Simulation summary

r2SCAN meta-GGA run on tetragonal AsLa₂O₂PPd₂ in P4mm, no. 99 finished: V/N = 18.3 Å³ per atom
r2SCAN meta-GGA run on orthorhombic AgHg₂AlS₄ (silver mercury aluminum sulfide) in Ama2, no. 40 finished: V/N = 23.8 Å³ per atom
PET-OMat-S (machine-learned potential) run on rhombohedral CdCu₆Mg₃PdPt in R3m, no. 160 finished: V/N = 15.2 Å³ per atom
DFT (PBEsol) run on Ba8ZnHg3As2P6 in P1 finished: V/N = 29.8 Å³ per atom
SevenNet-l3i5 (machine-learned potential) run on cubic MgRuCoGe (magnesium ruthenium cobalt germanide) in F4̄3m, no. 216 finished: V/N = 13.4 Å³ per atom
HSE06 hybrid DFT run on orthorhombic Au₃SnSb₂ (gold tin antimonide) in Fmmm, no. 69 finished: V/N = 23.3 Å³ per atom
DFT (PBEsol) run on orthorhombic Cs₂CaSe₂ (cesium calcium selenide) in Ibam, no. 72 finished: V/N = 40.4 Å³ per atom
MACE-MPA-0 (machine-learned potential) run on monoclinic Y₄CoAg intermetallic in C2/c, no. 15 finished: V/N = 25.9 Å³ per atom
EAM (force field) run on monoclinic TaNiAl₆ intermetallic in C2, no. 5 finished: V/N = 16.0 Å³ per atom
mBEEF run on tetragonal Rh₄Pt₅ intermetallic in I4/mmm, no. 139 finished: V/N = 14.1 Å³ per atom
HSE06 hybrid DFT run on orthorhombic Cd₂HgS₂Se in Imm2, no. 44 finished: V/N = 26.8 Å³ per atom
EAM (force field) run on NiCu2 in P-3m1 finished: V/N = 11.6 Å³ per atom
DFT (PBEsol) run on triclinic ordered Mg₀.₇₅Cd₀.₂₅TiN₂ in P1, no. 1 finished: V/N = 12.6 Å³ per atom
r2SCAN meta-GGA run on cubic Cs₆F₂O₈STe in F4̄3m, no. 216 finished: V/N = 24.8 Å³ per atom
SevenNet-l3i5 (machine-learned potential) run on SiGe in C2 finished: V/N = 22.0 Å³ per atom
DFT (PBEsol) run on monoclinic Cu₂HfS₂Se in C2/m, no. 12 finished: V/N = 19.2 Å³ per atom
r2SCAN meta-GGA run on orthorhombic LiS (dilithium disulfide) in Fmmm, no. 69 finished: V/N = 21.0 Å³ per atom
PET-OMat-S (machine-learned potential) run on monoclinic Ag₇In₃ intermetallic in C2/m, no. 12 finished: V/N = 19.4 Å³ per atom
r2SCAN meta-GGA run on AlB2-type vanadium diboride finished: V/N = 7.8 Å³ per atom; vs experimental value: volume 7.93 Å³/atom (295 K, diffraction)
Stillinger-Weber (force field) run on orthorhombic CdHg₂S₂Se in Cmc2₁, no. 36 finished: V/N = 26.0 Å³ per atom
HSE06 hybrid DFT run on tetragonal Pb₄S₄SeSn in I4mm, no. 107 finished: V/N = 27.1 Å³ per atom
PET-MAD-S 1.6 (machine-learned potential) run on tetragonal Sr₂IrPtSi₂ (strontium iridium platinum silicide) in P4̄m2, no. 115 finished: V/N = 25.7 Å³ per atom
MACE-MPA-0 (machine-learned potential) run on tetragonal BaRh₂B₂ (barium rhodium boride) in I4/mmm, no. 139 finished: V/N = 18.1 Å³ per atom; vs experimental value: volume 17.24 Å³/atom (diffraction)
EAM (force field) run on monoclinic Ni₈Au₃ intermetallic in C2/m, no. 12 finished: V/N = 12.6 Å³ per atom
rVV10 run on Ta2Se in P4/nmm finished: V/N = 19.8 Å³ per atom; vs experimental value: volume 18.67 Å³/atom (diffraction)
DFT (PBEsol) run on Al2NP in R3m finished: V/N = 14.9 Å³ per atom
r2SCAN meta-GGA run on monoclinic TiTaNb₃C₄ (titanium tantalum niobium carbide) in Cm, no. 8 finished: V/N = 12.2 Å³ per atom
DFT (PBEsol) run on cubic Cr₄SnS₈ (chromium tin sulfide) in F4̄3m, no. 216 finished: V/N = 19.2 Å³ per atom
r2SCAN+rVV10 run on monoclinic AgCr₂CuS₆Sb in C2, no. 5 finished: V/N = 21.7 Å³ per atom
LAK run on rhombohedral K₃Au₃As₂ (potassium gold arsenide) in R3̄m, no. 166 finished: V/N = 29.6 Å³ per atom
r2SCAN meta-GGA run on rhombohedral BaCu₂Al intermetallic in R3̄m, no. 166 finished: V/N = 23.0 Å³ per atom
SevenNet-l3i5 (machine-learned potential) run on SrPdIn in Pnma finished: V/N = 25.7 Å³ per atom